First-principles data

2H-MoSe2 [P63/mmc]
functional: r2SCAN
minimum direct band gap in r2SCAN (starting point of the model): 1.51 eV
lab value: smallest direct gap = 1.6 eV (2H)

InNaK2As2 [Ibam]
functional: DD-r²SCANH with spin-orbit coupling
calculated band gap E_g: 1.80 eV

Rb2PoO3 [P-3]
functional: r2SCAN
magnetic moment per atom: 0.00 μB/atom

Ga3IrLi2 [P-3m1]
functional: isotropic Eliashberg theory in PBEsol
superconducting critical temperature T_c from the isotropic Eliashberg equations: 4.6 K

ThCeO4 [P4/mmm]
functional: r2SCAN
dω/dP of the highest-frequency Γ-point mode: 3.44 cm⁻¹ per GPa
mode Grüneisen parameter γ_i for the highest zone-centre optical mode: 1.14
pressure derivative of the highest Raman-active phonon frequency: 3.44 cm⁻¹ per GPa
smallest zone-centre mode Grüneisen parameter γ_i (ω > 50 cm⁻¹): 1.14
bulk modulus under hydrostatic pressure: 194 GPa
highest Γ-point phonon frequency without LO–TO splitting: 587 1/cm

NaTaSi2O7·3H2O [P1]
functional: r2SCAN
magnetic moment per atom: 0.00 μB/atom

Zr3TiO8 [P1]
functional: r2SCAN
ε(0): 23.1

LiK2BP2 [Immm]
functional: r²SCAN+rVV10
cell volume per atom: 25.3 A^3/atom

AlCuSi2P4 [I-4]
functional: HSE06
E_form: -0.40 eV atom⁻¹

HfTcSb [Pnma]
functional: r2SCAN
cell volume per atom: 19.3 A^3/atom

alpha-cesium antimony chloride [P-3m1]
functional: G0W0 with spin-orbit coupling
calculated band gap E_g: 3.64 eV
lab value: optical gap = 3.09 eV (powder)

ZnBaTe2O7 [Ama2]
functional: DD-r²SCANH with spin-orbit coupling
smallest vertical gap relative to the band gap E_g, both from DD-r2SCANH: 0.01 eV